## MgZnO2 in Pm, +0.75% shear strain between [001] and [010]
MACE-MPA-0 (machine-learned potential) results
strain energy: 0.084 meV/atom
shear stress: 0.294 GPa

## silver bismuth oxide (Ag2BiO3) in Pc, [100], [010] shear strain component = +3.38%
HSE03 results
theoretical bandgap: 1.45 eV
lab value: Ag2BiO3 (Pnn2): optical gap = 1.25 eV (roughly, at an unstated temperature, by spectroscopic ellipsometry, on a polycrystal)

## BaCO3 (barium carbonate) in R32
SCAN results
remark: doubtful: it includes the strain energy of another functional's geometry
ΔE relative to Pnma: 71.61 meV/atom

## HfTi2S5Se in P3m1, using the HfZr2S5Se cell parameters
PBE+D3(BJ) results
⟨dNN⟩: 2.512 Å
average of the 6 shortest interatomic distances from the Ti site: 2.506 Å

## manganese bismuth chloride (Mn2BiCl) in P3m1, pressurized to 3 GPa
PBE results
mean atomic volume: 21.9 Å^3/atom

## vanadium aluminum oxide (V2AlO4) in I4_1/amd, -0.5% (001) biaxial strain
PBE results
mean atomic volume: 10.1 Å^3/atom
lab value: unstrained V2AlO4 (Fd-3m): volume = 9.82 Å³/atom (diffraction)

## Y2GaBN4 in P3m1, pressurized to 3 GPa
PBE results
reciprocal of the direction-averaged inverse hole effective mass: 1.341 m₀

## SrHF (strontium hydride fluoride) in F-43m, using the BaHF cell parameters
HSE06 results
theoretical bandgap: 5.66 eV

## yttrium tantalum sulfide (YTaS4) in P-4m2
MACE-MPA-0 (machine-learned potential) results
mean atomic volume: 20.6 Å^3/atom

## Zn2HfSnO6 in R3
PBEsol results
ΔEf: -2.18 eV/atom

## intermetallic Nb3Ta3Al2 in Pmm2, using the Nb3Mo3Al2 cell parameters
r²SCAN results
N(E) within ~0.2 eV of EF: 1.285 states/eV per atom

## TiSSe in P3m1
PBE+D3(BJ) results
mean atomic volume: 19.4 Å^3/atom